{"formula": "Li17Zr9N17", "sg": "Cm", "case": "neutral N vacancy, N-rich", "xc": "r2SCAN meta-GGA", "energy of formation [eV]": 4.19}
{"formula": "V3Sr5O12I", "sg": "P63/m", "case": "(0001) surface plane", "xc": "r2SCAN meta-GGA", "remark": "perhaps lowered by a distortion", "surface energy [J/m2]": 0.62}
{"formula": "BaB5C2N2H3", "sg": "Pc", "xc": "r2SCAN meta-GGA", "calculated minimum direct energy gap [eV]": 2.33, "calculated band gap including spin-orbit coupling [eV]": 2.02}
{"formula": "Ba2C7O", "sg": "C2/m", "xc": "r2SCAN meta-GGA", "calculated electronic band gap [eV]": 0.00}
{"formula": "GdNi4Al", "sg": "Cmmm", "case": "(100) surface", "xc": "r2SCAN meta-GGA", "E_vac − E_F [eV]": 3.86}
{"formula": "B2 NiHf", "case": "(110) surface plane, nonmagnetic calculation", "xc": "r2SCAN meta-GGA", "E_vac − E_F [eV]": 3.91}
{"formula": "Ti24CsO6N21", "sg": "C2/m", "xc": "r2SCAN meta-GGA", "elongation of the Wulff shape": 1.11, "equilibrium crystal shape (ECS) flatness": 4.85, "percentage area of the main crystallographic form in the equilibrium habit [%]": 73, "weighted surface energy of the Wulff shape [J/m2]": 0.67, "nanoparticle formation energy (size 5 nm) [eV/atom]": -2.015, "ECS sphericity": 0.59}
{"formula": "Nb2Se3", "sg": "P21/m", "xc": "r2SCAN meta-GGA", "magnetization M [Bohr magnetons per atom]": 0.00}
{"formula": "palladium platinum telluride Pd2Pt4Te11", "sg": "P-3m1", "xc": "r2SCAN+rVV10", "magnetization M [Bohr magnetons per atom]": 0.00}
{"formula": "Al2Hg3Mg2Li2S9", "sg": "P1", "xc": "r2SCAN+rVV10", "enthalpy of formation [eV/atom]": -1.06}
{"formula": "Mn5Co3B32", "sg": "P2/m", "xc": "r2SCAN meta-GGA", "ρ_calc [g cm⁻³]": 4.59, "formation energy with respect to competing phases [meV/atom]": 38, "total DOS at the Fermi energy [per eV per atom]": 0.14}
{"formula": "Y2Ru intermetallic", "sg": "Pnnm", "xc": "r2SCAN meta-GGA", "enthalpy of formation [eV/atom]": -0.22}
{"formula": "tungsten molybdenum selenide WMoSe4", "sg": "Pmma", "case": "neutral vacant Se site (VSe), Se-rich", "xc": "HSE06+D3", "energy of formation [eV]": 3.28}
{"formula": "tetragonal BiOI", "sg": "P4/nmm", "xc": "r2SCAN+rVV10", "magnetization M [Bohr magnetons per atom]": 0.00}
{"formula": "rubidium platinum telluride Rb6PtTe2", "sg": "Immm", "xc": "r2SCAN meta-GGA", "ε_elec from r2SCAN": 3.56}
{"formula": "scandium vanadium oxide Sc2VO5", "sg": "P21/m", "xc": "r2SCAN+U", "volume per atom [Å3/atom]": 12.4, "experiment": "Sc2VO5 (I-4): volume 11.08 Å³/atom (296 K, diffraction)"}